Compound & Symmetry & System & Theory & Result & experimental value \\
\hline
beta-BiI & C2/m & - & HSE & calculated lowest direct bandgap 1.25 eV & band gap = 0.09 eV (ARPES) \\
tetragonal Bi$_2$Nb$_3$ & No. 139 & - & anisotropic Eliashberg theory in PBEsol & critical temperature within the anisotropic Migdal–Eliashberg formalism 1.1 K & - \\
tetragonal MgTl$_2$Br$_2$Cl$_2$ & No. 139 & - & r²SCAN+rVV10 & cell volume per atom 28.6 Å³ per atom & - \\
beta-PbTeO$_3$ & - & - & HSE06 with spin-orbit coupling & α$_R$ (CBM, HSE06) 0.57 eV Å; HSE06 single-axis weight of the spin polarisation at the bottom of the conduction band 44 %; overall single-axis fraction of the CBM spin texture (HSE06) 44 %; valley splitting energy at the top of the valence band with the HSE06 hybrid functional 0.000 meV; direct–fundamental bandgap difference ΔE$_g$ in HSE06 with SOC 0.29 eV & - \\
tetragonal ScCaSbTe & No. 123 & - & r²SCAN+rVV10 & formation enthalpy -1.40 eV per atom & - \\
orthorhombic BeY$_2$O$_4$ & No. 62 & - & r²SCAN, of the electrons alone, at long wavelengths & RI 1.875; birefringence Δn 0.032 & - \\
orthorhombic SrLiAs & No. 62 & - & optB86b-vdW & cell volume per atom 22.8 Å³ per atom & volume = 23.13 Å³/atom (295 K, diffraction) \\
hexagonal GaMgLi & No. 189 & - & r²SCAN & photon-energy span of the hyperbolic band 0.17 eV; chroma 6; L* value 85; a* (redness/greenness) -5; yellowness (b*) -4; lowest of the three principal plasma energies 4.34 eV & - \\
LaNiGeN & P4/nmm & - & r²SCAN & calculated E$_{gap}$ 0.00 eV & - \\
Al2GeSe3Br2 & P-3m1 & - & r²SCAN+D4 & magnetic moment 0.00 μB/atom & - \\
monoclinic GaYSb$_2$O$_8$ & No. 13 & - & HSE & magnetic moment 0.00 μB/atom & - \\
KSb & P42 & - & r²SCAN+rVV10 & cell volume per atom 37.9 Å³ per atom & KSb (P21/c): volume = 37.39 Å³/atom (diffraction) \\
Sr2Mg3Hg5 & P4/mbm & - & r²SCAN & density ρ 8.32 g/cc; energy relative to competing phases 91 meV per atom; atomization energy per atom 1.44 eV per atom; Fermi-level density of states 0.42 per eV per atom & - \\
LiMgCl3 & Imm2 & - & r²SCAN+rVV10 & formation enthalpy -2.16 eV per atom & - \\
tetragonal AlTlSe$_2$ & No. 140 & - & r²SCAN+rVV10 & hole effective mass in the heaviest direction 3.762 m₀; VB1–VB2 splitting at the VBM 0.68 eV; average effective mass of the heavier carrier 0.57 m₀; contrast between the preferred directions of electrons and holes 22.2 & - \\
tetragonal Al$_5$CrMoLi & No. 123 & spin polarization neglected & r²SCAN & density ρ 4.27 g/cc; atomization energy per atom 3.74 eV per atom; Fermi-level density of states 0.101 per eV per atom & - \\